Calculated properties

CO2 (Pnma); TASK; calculated direct band gap: 9.370 eV
GaPO4 (I-4), +1% uniaxial strain along [110]; PBEsol; calculated direct band gap: 5.091 eV; vs lab value: unstrained GaPO4 (P3121): band gap = 7.1 eV
ordered Cd0.25Zn0.75S0.75Te0.25 (P3m1); DD-RSH-CAM; calculated direct band gap: 1.562 eV
BeZn2Te3 (Imm2); HISS+SOC; calculated direct band gap: 2.931 eV
cadmium metagermanate (CdGeO3) (R-3), in the ZnGeO3 lattice; DD-RSH-CAM; calculated direct band gap: 6.143 eV
orthorhombic BeSiN2 (Pna21), +1.6% biaxial strain in the (001) plane, other dimensions held; HSE06; calculated direct band gap: 6.729 eV
alpha-Bi2SeO5; RS-DDH; calculated direct band gap: 4.537 eV
KZn4P3 (R-3m); HSE06; calculated direct band gap: 1.351 eV
NaCu3O2 (P-3m1); TASK; calculated direct band gap: 2.002 eV
ordered Si0.25Ge0.75O2 (P-4), under biaxial strain of +2.4% in the (001) plane, other dimensions fixed; rev-vdW-DF2; calculated direct band gap: 4.100 eV
TaRhSn (F-43m), +3% biaxial strain in the (001) plane; PBE0; calculated direct band gap: 2.385 eV
BaCa3S4 (P4/mmm), at 2 GPa; HSE06; calculated direct band gap: 3.076 eV
gallium(II) sulfide (GaS) (R-3m), -3% strain along the [11-20] axis, no transverse cell relaxation; r2SCAN+rVV10; calculated direct band gap: 2.405 eV; vs lab value: GaS (3-layer polytype, R-3m): band gap = 2.55 eV (film, room-temperature photoluminescence)
PbSi4C5 (I-4); HSE06; calculated direct band gap: 3.269 eV
pyrochlore indium germanate; WC; calculated direct band gap: 1.474 eV; vs lab value: In2Ge2O7 (C2/m): band gap = 4.43 eV
RbMgAgTe2 (I-4m2), on the lattice of CsMgAgTe2; PBEsol; calculated direct band gap: 1.399 eV
YSc2InN4 (I4/mmm); DD-RSH-CAM; calculated direct band gap: 1.873 eV
ordered Sr0.5Ca0.5ZnCl4 (I-4); HSE06; calculated direct band gap: 5.941 eV
ordered BaS0.5Te0.5 (R-3m); PBEsol; calculated direct band gap: 1.760 eV
cesium bromide (CsBr) (P63/mmc), in the CsI lattice; HSE06; calculated direct band gap: 4.938 eV; vs lab value: unstrained CsBr (Pm-3m): band gap = 7.3 eV
MgZn2S3 (I-4m2), [001]–[110] shear strain: +0.75%; MS0 (remark: doubtful: the cell isn't fully relaxed); calculated direct band gap: 3.151 eV
TiNH (F-43m), +3% shear strain between [001] and [110]; HSE03; calculated direct band gap: 1.364 eV; ΔE vs. the undeformed cell: 0.939 meV per atom; shear stress component: 1.090 GPa
calcium pyroniobate (Ca2Nb2O7) (C2/m); HSE06; calculated direct band gap: 5.786 eV
Fr2LuAgBr6 (Fm-3m), +0.75% axial strain in the [110] direction; r2SCAN+D3(BJ)-ATM; calculated direct band gap: 4.100 eV
Sr2AuAs (R-3m); r2SCAN; calculated direct band gap: 0.619 eV
B3 magnesium selenide, under biaxial strain of -2.25% in the (110) plane, other dimensions fixed; SCAN; calculated direct band gap: 3.478 eV; vs lab value: unstrained MgSe (zincblende, F-43m): band gap = 4.0 eV
Mg2Al2S3Te2 (P-3m1), at 4.5 GPa; TASK; calculated direct band gap: 4.204 eV
C2FNO (P-1); DD-RSH-CAM; calculated direct band gap: 10.14 eV
ScAlPAs (R3m), (11-20)-plane biaxial strain: +0.5%; HSE06; calculated direct band gap: 2.199 eV
GaAlS2Se (Cm); GW (G0W0 from HSE06); calculated direct band gap: 3.666 eV
wurtzite GeC (P63mc); r2SCAN; calculated direct band gap: 3.298 eV
ordered Mg0.4Cd0.4Hg0.2Te (R3m), external pressure of 4.5 GPa; LDA; calculated direct band gap: 0.753 eV